DFT results

Formula, Space group, System, Functional, Remark, Result, experiment
LaBiAl2O6, #155, +3.38% [1-100]/[0001] shear strain, MACE-MPA-0+D3(BJ) (machine-learned potential), "doubtful: the cells may differ in a second way, such as a distortion that only some of them made, so their differences needn't come from the stated change", elastic strain energy 0.744 meV per atom; τ 2.549 GPa, -
TiTaSiGe, #25, -1.6% biaxial strain parallel to (010), PET-OMAD-S (machine-learned potential), -, volume 15.4 Å³/atom, -
Pb3Se2Te, #164, "(0001) plane strained biaxially by +1.5%, remaining dimensions unchanged", DFT (PBEsol), -, mean distance to the closest neighbouring atom 3.114 Å; shortest Se–X distance (X in the first shell) 3.090 Å; maximum distance from Se to its first-shell neighbors 3.096 Å, -
CoRu2Ni, #8, -, DFT (PBEsol), -, volume 11.9 Å³/atom, -
tetragonal BaO2, -, "(100) plane strained biaxially by +1.6%, remaining dimensions unchanged", DFT (PBEsol), -, mean distance to the closest neighbouring atom 1.885 Å; shortest O–X distance (X in the first shell) 1.483 Å; maximum distance from O to its first-shell neighbors 1.483 Å, -
Hf2S3O, #4, -1.6% biaxial strain parallel to (100), DFT (PBE), -, elastic strain energy 4.157 meV per atom; half-trace of the in-plane stress tensor (compression negative) -2.148 GPa, -
zinc-blende AlAs, F-43m, -0.75% biaxial strain in the (001) plane, GW (G₀W₀@LDA), -, calculated electronic band gap 1.86 eV, unstrained AlAs (F-43m): band gap 2.16 eV (298 K)
TiVSi2, #25, -, DFT (PBEsol), -, density of states within about 0.4 eV of the Fermi energy 0.701 states/eV per atom, -
Hf3Ge2, #127, [110] axis strained uniaxially by +3.6%, r2SCAN meta-GGA, -, calculated electronic band gap 0.00 eV, "unstrained Hf3Ge2 (P4/mbm): band gap 0 eV (metallic, no gap)"
rhombohedral perovskite CsGeI3, -, +0.5% biaxial strain parallel to (11-20), DFT (PBEsol), without LO-TO splitting, highest-frequency Γ mode without LO–TO splitting 132 1/cm, -
TaNb2P3, #12, -, r2SCAN meta-GGA, -, volume 16.1 Å³/atom, -
In3AlP4, #160, -1% biaxial strain parallel to (0001), DFT (PBEsol), -, unit-cell edge length a 4.043 Å; lattice constant c 40.28 Å; density ρ 4.328 g/cc; mean distance to the closest neighbouring atom 2.462 Å; shortest P–X distance (X in the first shell) 2.357 Å; maximum distance from P to its first-shell neighbors 2.553 Å, -
2H delafossite AuAlO2, -, -, SevenNet-l3i5 (machine-learned potential), -, frequency of the lowest Γ-point optical mode (negative values denote imaginary frequencies) 53.79 1/cm, -
K2PdC2, #164, -, DFT (PBE), -, volume 24.4 Å³/atom, -
rock salt LiCl, -, "under uniaxial strain of +2% in the [111] direction, other dimensions fixed", PET-MAD-S 1.6 (machine-learned potential), -, elastic strain energy 1.451 meV per atom; stress along the uniaxial loading direction (positive for tension) 1.359 GPa, -
Al4PAs2Sb, Pmm2, +2% biaxial strain in the (001) plane, r2SCAN meta-GGA, doubtful, reciprocal of the direction-averaged inverse hole effective mass 0.386 mₑ, -